DFT results

AgCuAl intermetallic (C2/m), (100) surface, 6.6 Å thick film
functional: PBEsol
average nearest-neighbor distance: 2.693 Å
z$_{max}$ − z$_{min}$ of the slab's atomic positions: 4.618 Å
shortest interatomic distance: 2.690 Å

copper indium aluminum oxide (Cu$_2$InAlO$_4$) (P-3m1), (10-10) surface, 8.1 Å thick film
functional: r²SCAN+rVV10
surface formation energy: 0.89 J/m²

AsGa$_2$In$_2$P$_3$ (R3m), (11-20) surface, 6.1 Å thick film
functional: HSE06
valence band maximum below the vacuum level: 5.61 eV

CuCoAl$_2$ intermetallic (P4/mmm), neutral Co on the Al site ($\mathrm{Co_{Al}}$), 32-site supercell
functional: PBE
density of states within about 0.4 eV of the Fermi energy: 0.486 states/eV per atom
spin polarization around the Fermi energy: -8.25 %
total spin moment per cell: 3.844 Bohr magnetons
largest atomic spin magnetic moment: 1.227 Bohr magnetons

calcium titanium tin oxide (Ca$_2$TiSnO$_6$) (R3)
functional: r2SCAN
remark: doubtful
effective mass of electrons: 1.31 mₑ

chromium silicide (CrSi$_2$) (I4/mmm)
functional: SevenNet-l3i5 (machine-learned potential)
atomic volume: 11.9 Å^3/atom
experiment: CrSi2 (P6422): volume = 12.02 Å³/atom (diffraction)

6H-SZn (P6$_3$mc), (10-10) surface, 4.4 Å thick film
functional: PBE
surface formation energy: 0.73 J/m²

GeSi (P-6m2), Si-site Mg ($\mathrm{Mg_{Si}}$) (next to 4 Si), 1-in-16 replacement
functional: BLYP
calculated electronic gap between occupied and empty levels: 0.000 eV

niobium vanadium arsenide (NbVAs$_4$) (Cm)
functional: PET-OMat-S (machine-learned potential)
Hill-averaged shear modulus G$_H$: 80.66 GPa
aggregate Young's modulus Y (VRH): 194.2 GPa
Poisson's ratio ν$_H$ in the Hill approximation: 0.204
longitudinal wave velocity of the polycrystalline aggregate: 5.554 km s⁻¹
isotropic aggregate V$_S$: 3.386 km s⁻¹
θ$_D$ from the mean sound velocity: 429.3 K

zirconium beryllium silicide (ZrBeSi) (P6$_3$/mmc), Si-site Ge ($\mathrm{Ge_{Si}}$), 1-in-8 replacement
functional: LDA
remark: doubtful: it includes the strain energy of another functional's geometry
energy of substitution: 0.22 eV

Ni4AuCuSn2 (R-3m), Cd substituting for Sn, 1 in 8
functional: PBEsol
energy of substitution: 0.70 eV

TaAsBr, sheet
functional: PBE
a: 3.494 Å
vertical distance between the top and bottom atoms: 3.445 Å

IrSSb (Pmn2$_1$), S-site Cl ($\mathrm{Cl_{S}}$), 1-in-8 replacement
functional: LDA
energy of substitution: 1.43 eV

InI (Cmcm), (001) surface, 7.0 Å film
functional: PBEsol
electron affinity (EA): 3.54 eV

strontium vanadium rhenium oxide (Sr$_2$VReO$_6$) (Fm-3m), O-site N ($\mathrm{N_{O}}$), 16.7% N substitution
functional: PBEsol
density of states within about 0.4 eV of the Fermi energy: 0.344 states/eV per atom

diamond-cubic Ge (Fd-3m)
functional: GFN1-xTB (tight binding)
atomic volume: 24.4 Å^3/atom
experiment: volume = 22.63 Å³/atom (diffraction)

SSnTe (P3m1), two-dimensional (2D) nanosheet, number of layers: 3
functional: PBE+D3(BJ)
density of states within about 0.2 eV of the Fermi energy: 0.358 states/eV per atom

S$_7$SeSn$_4$ (P1), neutral vacant S site ($\mathrm{Va_{S}}$) (site 3 of 7), 24-site supercell
functional: r²SCAN+D3(BJ)
mean outward relaxation of the nearest neighbours around the defect: 0.014 Å
max. displacement of host atoms: 0.662 Å

GeO$_8$Si$_3$ (P2/m), O-site P ($\mathrm{P_{O}}$) (site 1 of 4), 6.25% P substitution
functional: PBEsol+D3(BJ)
total spin moment per cell: 0.995 Bohr magnetons
largest atomic spin magnetic moment: 0.282 Bohr magnetons

HfSSe, neutral Se on the S site ($\mathrm{Se_{S}}$) in a sheet, 36-site supercell
functional: PBE
valence band maximum below the vacuum level: 5.79 eV

W$_4$Mo intermetallic (R-3m), (0001) surface, 13.6 Å thick film
functional: AM05
density of states within about 0.2 eV of the Fermi energy: 0.561 states/eV per atom

As$_4$BaCd$_2$O$_{14}$Sr (P1)
functional: PBEsol
formation energy per atom: -1.73 eV atom⁻¹

wolframite-type O$_4$ScTa (P2/c)
functional: r²SCAN+D3(BJ)-ATM
calculated largest E$_g$ near the Fermi energy: 4.669 eV
calculated electronic gap between occupied and empty levels: 4.669 eV

cadmium zinc telluride (CdZnTe$_2$) (P3m1), (11-20) surface, 11.0 Å thick film
functional: r²SCAN+D3(BJ)
calculated energy gap: 2.06 eV

cobalt nickel iodide (CoNiI$_4$) (C2/m), two-dimensional (2D) nanosheet, 1 ML
functional: rev-vdW-DF2
magnetic moment: 0.48 Bohr magnetons per atom

Al2InGa3Sb6 (C2)
functional: r2SCAN
remark: doubtful: it includes the strain energy of another functional's geometry
formation energy per atom: 0.07 eV atom⁻¹

TiRuSi (Pnma), (001) surface, 14.5 Å film
functional: r2SCAN
remark: doubtful: it includes the strain energy of another functional's geometry
surface formation energy: 2.63 J/m²

TiNi2Al3 (P-3m1), (10-10) surface, 9.7 Å film
functional: PET-OMat-S (machine-learned potential)
surface formation energy: 1.34 J/m²

Al$_2$BGaP$_4$ (Pmm2), B-site Ge ($\mathrm{Ge_{B}}$), 1-in-4 replacement
functional: r2SCAN
calculated largest E$_g$ near the Fermi energy: 0.967 eV
calculated electronic gap between occupied and empty levels: 0.000 eV

full-Heusler Fe$_2$SnTi, neutral vacant Sn site ($\mathrm{Va_{Sn}}$), vs. pure elements, 32 atoms/cell
functional: rSCAN
remark: doubtful: it includes the strain energy of another functional's geometry
ΔE$_f$: 1.76 eV

ZrSeF2 (P4/mmm), neutral Zr vacancy, 32-atom cell, from the pure elements
functional: PBEsol
ΔE$_f$: 4.86 eV

O$_2$Si (C2), Si-site Al ($\mathrm{Al_{Si}}$) (site 1 of 3), 1-in-8 replacement
functional: PBE
calculated largest E$_g$ near the Fermi energy: 5.387 eV
calculated electronic gap between occupied and empty levels: 0.152 eV
experiment: undoped O2Si (amorphous, fused silica): band gap = 9.0 eV (298 K)